Calculated properties

crystal  symmetry  experiment  method  result
La4CuO7  C2/m  -  HSE  theoretical smallest direct gap 3.36 eV; crystal density 6.69 g/cc; E_compound − E_competing phases 9 meV atom⁻¹
BiNbO4  No. 143  BiNbO4 (P-1): band gap 3.36 eV (powder, diffuse reflectance)  r²SCAN  theoretical smallest direct gap 4.01 eV
Gd2W2O9  No. 14  -  HSE  theoretical smallest direct gap 4.74 eV
ZnHf2O5  No. 9  -  r²SCAN  theoretical smallest direct gap 4.67 eV
LiBa3Sc2InAs2O5  No. 119  -  HSE  theoretical smallest direct gap 1.87 eV
ZnBe3WN4  R3m  -  HSE  theoretical smallest direct gap 2.69 eV
W5O2N6  No. 194  -  HSE  theoretical smallest direct gap 0.28 eV; crystal density 12.19 g/cc; E_compound − E_competing phases 1 meV atom⁻¹
S  No. 166  -  rev-vdW-DF2  theoretical smallest direct gap 1.47 eV
anosovite-type Ta3N5  -  density 9.85 g/cm³  r2SCANh  theoretical smallest direct gap 2.46 eV; theoretical band gap including spin-orbit coupling 2.24 eV; crystal density 10.00 g/cc; E_compound − E_competing phases -122 meV atom⁻¹
CaYNiF7  No. 11  -  r2SCAN+U  theoretical smallest direct gap 5.39 eV
LiAlO2  No. 59  LiAlO2 (γ-NaAlO2 type, P41212): density 2.56 g/cm³  HSE  theoretical smallest direct gap 7.12 eV; crystal density 3.40 g/cc; E_compound − E_competing phases 115 meV atom⁻¹
cubic Ca2Sn  -  Ca2Sn (Pnma): band gap 0.9 eV (298 K)  HSE  theoretical smallest direct gap 1.22 eV